GW (G0W0 from PBE) predicts that cubic barium metatitanate (started as Pm-3m) has a computed Eg (direct) of 3.184 eV. In the lab, it shows a band gap of 3.41 eV (thermal gap from high-temperature equilibrium conductivity (above 600 C), conductivity minimum vs PO2). HSE06@PBE gives monoclinic caustic soda (-1.6% uniaxial strain along [001]) a computed Eg (direct) of 4.636 eV. DFT (PBEsol) gives trigonal InGaAlP3 [P3m1] a computed Eg (direct) of 1.057 eV. GW (G0W0 from PBE) gives cubic SrMgFeH6 [F-43m] a computed Eg (direct) of 2.461 eV. r2SCAN meta-GGA predicts that trigonal YAlN2 [P3m1] has a computed Eg (direct) of 3.036 eV. GFN1-xTB (tight binding) gives orthorhombic ordered W0.5Mo0.5S2 [Pmma] (at 2 GPa) a computed Eg (direct) of 1.780 eV. Measurements on W0.5Mo0.5S2 (alloy, P63/mmc) at ambient pressure find a smallest direct gap of 1.86 eV (300 K, A exciton transition energy, exciton binding not added). DFT (PBEsol) gives trigonal PbSi7C8 [P3m1] (remark: doubtful: the gap is so narrow that the bands may be crossed or inverted) a computed Eg (direct) of 1.006 eV. DFT (PBE) gives orthorhombic ordered GaP0.25As0.75 [Amm2] a computed Eg (direct) of 0.440 eV. Experiment gives GaP0.25As0.75 (alloy, F-43m) a band gap of 1.72 eV (film, photoluminescence). PBE0@PBE gives monoclinic ordered MoS0.25Se1.75 [Cm] (at 3 GPa) a computed Eg (direct) of 2.203 eV. GW (G0W0 from PBE) predicts that trigonal YScGaN3 [P3m1] has a computed Eg (direct) of 2.666 eV. HSE06@PBE predicts that tetragonal Nb2O5 (diniobium pentoxide) [I4/mmm] has a computed Eg (direct) of 2.897 eV. Measurements on Nb2O5 (orthorhombic T-phase, Pbam) find a band gap of 3.42 eV (powder, UV-vis spectroscopy). GW (G0W0 from PBE) gives Ge2Sc2Te5 [P-3m1] (+2% biaxial strain in the (0001) plane) a computed Eg (direct) of 0.998 eV. HSE06 hybrid DFT gives cubic perovskite lanthanum aluminium oxide (+3% uniaxial strain along [110]) a computed Eg (direct) of 4.641 eV. Experiment gives unstrained LaAlO3 (perovskite, R-3c) a band gap of 5.6 eV. PBE0@PBE predicts that a two-dimensional (2D) nanosheet of Bi3AsSe6 has a computed Eg (direct) of 2.268 eV. HSE06@PBE predicts that a two-dimensional (2D) nanosheet of ordered SnS0.5Se0.5 (+0.8% uniaxial strain in its plane, at right angles to a shortest lattice vector) has a computed Eg (direct) of 1.589 eV. HSE06 hybrid DFT predicts that orthorhombic Ba3ZrTi2O9 [Pmm2] (at 3 GPa) has a computed Eg (direct) of 3.964 eV.